First-principles data

formula & space group & case & measured & functional & result \\
\hline
Eu-Pd-Cd compound Eu$_2$Pd$_2$Cd & Immm, no. 71 & - & - & r²SCAN & modulus of rigidity (G) 22 GPa; Young's modulus E 60 GPa \\
MgTaNb & P4/nmm & - & - & r²SCAN & site magnetic moment (max.) 0.57 Bohr magnetons; μ_0M_s 0.00 T; modulus of the electron spin polarization P(E$_F$) 0.0 %; FM stabilisation energy against the most favourable competing order -3 meV per magnetic atom \\
CaPtO2 & C2/m & - & - & HSE & V/N 13 Å^3/atom \\
Li-Eu-Bi compound Li$_3$EuBi$_2$ & P-3m1, no. 164 & - & - & r²SCAN & site magnetic moment (max.) 6.77 Bohr magnetons; μ_0M_s 0.00 T; modulus of the electron spin polarization P(E$_F$) 0.0 %; FM stabilisation energy against the most favourable competing order -12 meV per magnetic atom \\
La3HfSb5 & P63/mcm & - & - & r²SCAN & magnetic moment 0.0 μB per atom \\
CoVO$_5$P & C2/c, no. 15 & - & - & r²SCAN+rVV10 & site magnetic moment (max.) 2.55 Bohr magnetons; μ_0M_s 0.13 T; FM stabilisation energy against the most favourable competing order -28 meV per magnetic atom \\
lithium borohydride (LiBH$_4$) & P4$_2$/nmc, no. 137 & - & LiBH4 (Pnma): density = 660 kg/m³ (298 K) & GGA-PBE & mass density 0.69 g/cc; energy relative to the most stable decomposition products 35 meV/atom; cohesive energy of the solid 3.13 eV atom⁻¹ \\
Cu2NiO3 & C2/m & - & - & r²SCAN & V/N 10 Å^3/atom \\
NiReF$_6$ (nickel rhenium fluoride) & Fm-3m, no. 225 & - & - & r²SCAN+U & magnetic moment 0.6 μB per atom \\
CuPb$_3$O$_3$Br$_2$ & C2/m, no. 12 & - & - & r²SCAN & formation energy from the elements -1.1 eV atom⁻¹ \\
Ni$_2$H (nickel hydride) & P-3m1, no. 164 & double counting: fixed, kelvin: 600 & - & PBEsol+DMFT at 600 K with a fixed double counting & DMFT magnetic-ion character of the band-edge states (lesser of the two edge values, 0 if there is no gap or a broad band defines it) 0.0 % \\
Ag$_2$MgO$_2$ (silver magnesium oxide) & P4$_1$2$_1$2, no. 92 & - & - & r²SCAN & formation energy from the elements -1.2 eV atom⁻¹ \\
NaSrP (sodium strontium phosphide) & P-62m, no. 189 & gap: HSE06, wavelength: 589, thickness: 500 & - & an independent-particle absorption spectrum (r²SCAN, shifted to HSE06's gap) & computed absorption onset offset E$_{onset}$ − E$_g$ 0.05 eV; n at 589 nm 3.09; birefringence at 589 nm 0.163 \\
SrRh2As2 & I4/mmm & - & - & r²SCAN & magnetic moment 0.0 μB per atom \\
ilmenite MnCoO$_3$ & - & - & - & r²SCAN+U & modulus of rigidity (G) 86 GPa; Young's modulus E 226 GPa \\
NaSrSb & P-62m & - & - & r²SCAN+rVV10 & formation energy from the elements -1.0 eV atom⁻¹ \\
Ruddlesden–Popper cesium tetrachlorocadmate & - & - & volume = 33.36 Å³/atom (diffraction) & GGA-PBE & V/N 35 Å^3/atom \\
NbReSi (niobium rhenium silicide) & Pnma, no. 62 & - & - & GGA-PBE & formation energy from the elements -0.4 eV atom⁻¹ \\
Y-Sc-Rh compound YSc$_6$Rh$_2$ & C2/c, no. 15 & - & - & GGA-PBE & site magnetic moment (max.) 0.07 Bohr magnetons; μ_0M_s 0.02 T; modulus of the electron spin polarization P(E$_F$) 1 %; FM stabilisation energy against the most favourable competing order 1 meV per magnetic atom \\
Li3TcO5 & Cc & - & - & r²SCAN & V/N 11 Å^3/atom \\
Mn$_3$PN$_4$ & P-43m, no. 215 & - & - & r²SCAN & formation energy from the elements -0.6 eV atom⁻¹ \\
LaMgSi$_2$ (lanthanum magnesium silicide) & I4$_1$/amd, no. 141 & - & - & GGA-PBE & magnetic moment 0.0 μB per atom \\
calcite-type scandium borate & - & - & density = 3.45 g/cm³ (calcite type) & HSE & computed smallest valence-to-conduction band separation at the same k-point 6.29 eV; mass density 3.44 g/cc; energy relative to the most stable decomposition products -20 meV/atom \\
Sc$_2$NiIr$_5$B$_2$ (scandium nickel iridium boride) & P4/mbm, no. 127 & - & - & r²SCAN & site magnetic moment (max.) 1.01 Bohr magnetons; modulus of the electron spin polarization P(E$_F$) 15 % \\
Mn$_3$Cr$_2$S$_6$ (manganese chromium sulfide) & P-31m, no. 162 & - & - & r²SCAN+rVV10 & mass density 4.12 g/cc; energy relative to the most stable decomposition products 81 meV/atom; cohesive energy of the solid 4.33 eV atom⁻¹ \\
KBiO$_2$ (potassium bismuth oxide) & C2/c, no. 15 & - & - & r²SCAN & mass density 6.09 g/cc; energy relative to the most stable decomposition products -42 meV/atom; cohesive energy of the solid 3.70 eV atom⁻¹ \\
Au$_{2}$Li$_{2}$Rb & I4/mmm & - & - & r²SCAN & V/N 24 Å^3/atom \\
magnesium dichromate (MgCr$_2$O$_7$) & C2, no. 5 & - & - & GGA-PBE & formation energy from the elements -1.9 eV atom⁻¹ \\
boron (B) & Cmce, no. 64 & - & B (R-3m): volume = 7.32 Å³/atom (diffraction) & GGA-PBE & V/N 6 Å^3/atom \\
L12 Zn$_3$Nb & Pm-3m, no. 221 & - & - & r²SCAN & modulus of rigidity (G) 81 GPa; Young's modulus E 203 GPa \\
KNa2BO3 & Pmmn & - & - & GGA-PBE & magnetic moment 0.0 μB per atom \\
hcp rhenium & P6$_3$/mmc, no. 194 & - & density = 21.03 g/cm³ (hcp), cohesive energy = 791 kJ/mol (hexagonal close-packed, enthalpy of sublimation) & GGA-PBE & mass density 20.68 g/cc; cohesive energy of the solid 7.84 eV atom⁻¹; electronic DOS g(E$_F$) 0.78 per eV per atom \\